Calculated properties

HSE06 + spin-orbit coupling gives conduction-band electrons in Mg5CdS6 (#12) a peak relaxation-time-normalized power factor at 300 K of 7.6 ×10¹⁰ W/(m K² s), a peak relaxation-time-normalized power factor at 600 K of 21 ×10¹⁰ W/(m K² s) and a peak relaxation-time-normalized power factor at 900 K of 35 ×10¹⁰ W/(m K² s). r²SCAN gives Cu2Al2TeS3 (C2) a phonon free energy Fph(50 K) of 41 meV atom⁻¹, a phonon free energy Fph(100 K) of 38 meV atom⁻¹, a phonon free energy Fph(200 K) of 21 meV atom⁻¹, a phonon free energy Fph(298 K) of -5 meV atom⁻¹, a phonon free energy Fph(600 K) of -125 meV atom⁻¹ and a phonon free energy Fph(1000 K) of -343 meV atom⁻¹. HSE06 gives K2Zn2Si8O19 (#5) an ε∞ of 2.42, a refraction index of 1.55, an optical anisotropy Δn of 0.010, a reflectance in the transparent region below the gap of 0.047 and an electronic contribution to the polarizability of 31.9 Å³ per formula unit. r2SCAN+rVV10 and r2SCAN predicts that calcium borohydride diammoniate (Ca(NH3)2(BH4)2) (#60) has a dimensionless Fröhlich coupling strength for electrons of 2.91, a stabilisation energy of the electron polaron of 141 meV, a conduction-band polaron mass of 1.4 m0, a Fröhlich coupling constant α for holes of 5.43, a h⁺ polaron binding energy of 276 meV and an averaged LO-phonon energy ELO of 47 meV. r2SCAN+U predicts that ZnCrRhO4 (#74) (at 300 K) has a cubic anharmonicity of the forces at classical thermal amplitudes as a percentage of the harmonic term of 15, a four-phonon share of heat-carrying phonon scattering in per cent of 4 and a tunnelling contribution as a percentage of thermal conductivity of 0.00. r²SCAN gives BeSO4 (I-4) a ΔEf of -2.0 eV/atom. Experimentally, BeSO4 (I-4) has a formation enthalpy of -1201 kJ/mol (powder, 298.15 K, evaluated thermochemical table). HSE06 + spin-orbit coupling predicts that p-type transport in Sr2MgTeO6 (#12) has a thermopower at 900 K for a doping level of 1e+18 cm⁻³ of 832 uV/K, a thermopower at 900 K for a doping level of 1e+19 cm⁻³ of 634 uV/K, a thermopower at 900 K for a doping level of 1e+20 cm⁻³ of 436 uV/K and a thermopower at 900 K for a doping level of 1e+21 cm⁻³ of 240 uV/K. r2SCAN+U gives FeRuO4 (#14) (at 300 K) a 50% thermal conductivity accumulation frequency of 86 1/cm and a 90% thermal conductivity accumulation frequency of 205 1/cm. r2SCAN+rVV10 predicts that RbCdCl3 (Pnma) has a maximum phonon wavenumber of 258 1/cm, an average phonon frequency ⟨ω⟩ of 129 1/cm, a Debye temperature from the mean phonon frequency of 248 K, a largest phonon band gap of 10 1/cm, a phonon zero-point energy EZP of 24.0 meV atom⁻¹ and a specific heat capacity at constant volume cV (T = 298 K) of 0.394 J/g·K. r²SCAN predicts that Ba3Zr2TiO9 (P-3m1) (at 300 K) has a 50% thermal conductivity accumulation frequency of 100 1/cm and a 90% thermal conductivity accumulation frequency of 265 1/cm. r²SCAN predicts that trirutile magnesium bismuthate has a pressure coefficient of the highest-frequency mode of 7.5 cm-1/GPa, a Grüneisen constant of the highest-frequency vibration of 1.55 and a K of 139 GPa. r²SCAN predicts that V3CAs (#63) has a percent a-axis strain at 1% volumetric strain of 0.28, a relative change in lattice constant b (%) for a volume expansion of 1% of 0.58 and a linear strain along c (%) per 1% increase in volume of 0.14.